First-principles data

Crystal; Symmetry; Case; Functional; Remark; Volume per atom [Å³ per atom]; experimental value
Cu2ZnSnS4; I-4; +1.2% biaxial strain in the (001) plane; vdW-DF3-opt1; -; 19.8; unstrained Cu2ZnSnS4 (I-4): volume = 20.02 Å³/atom (293 K, diffraction)
Hf₂N₂S; P3̄m1, no. 164; -; MS2; -; 14.0; -
Ti₂Ni₂Pd; C2/m, no. 12; -; SOGGA11; -; 14.5; -
MgY₂HfO₆; R3̄, no. 148; -; hybrid DFT (HSE06); -; 12.5; -
MnPbAl₂; I4/mmm, no. 139; -; hybrid DFT (HSE06); -; 20.0; -
Al3GaN4; P-4m2; -; DFT (PBEsol); -; 10.7; -
MgWRh2; Cmmm; -; SevenNet-l3i5 (machine-learned potential); doubtful: it relaxed to a cell whose proportions differ from the given one's by over 8%; 15.6; -
Hf₂ZrTiO₈; Cmm2, no. 35; -; r²SCAN+D3(BJ)-ATM; -; 12.0; -
CrIr; Pmma, no. 51; -; vdW-DF3-opt1; -; 12.8; -
Hf₃VC₄; Pm3̄m, no. 221; -; DFT (LDA); -; 11.2; -
BaPdGeSi₂; I4mm, no. 107; -; DFT (r2SCAN); -; 20.6; -
rock salt hafnium nitride; -; -; PET-OMAD-S (machine-learned potential); -; 11.4; volume = 11.53 Å³/atom (diffraction)
Li₄ZnN₂; R3̄m, no. 166; -; DFT (LDA); -; 9.9; -
Sr4Te3; R-3m; -; DFT (r2SCAN); -; 41.5; -
TaIrSi; F4̄3m, no. 216; -; DFT (r2SCAN); -; 17.3; TaIrSi (Pnma): volume = 14.64 Å³/atom (diffraction)
Ti₅Mo; P4/mmm, no. 123; -; DFT (PBEsol); -; 16.3; -
In₂GeCl₂Br₂; Immm, no. 71; -; SCAN+rVV10; -; 29.2; -
CaPtSiGe2; I4mm; -; DFT (r2SCAN); -; 19.0; -
H3BOF4; P-1; at 1.5 GPa; PET-OMAD-S+D3(BJ) (machine-learned potential); -; 8.5; H3BOF4 (P-1) at ambient pressure: volume = 9.84 Å³/atom (diffraction)
ZnPb₂Sn₂Te₅; Imm2, no. 44; -; SevenNet-l3i5 (machine-learned potential); -; 32.2; -
Y₂S₂Te; Immm, no. 71; -; hybrid DFT (HSE06); -; 30.2; -
Ta₂Rh₂In; I4/mmm, no. 139; -; hybrid DFT (HSE06); -; 16.8; -
ZrNiSi; P4/nmm; -; DFT (r2SCAN); -; 15.1; -
Mo₃W; Pm3̄n, no. 223; -; r²SCAN+SOC; -; 16.0; -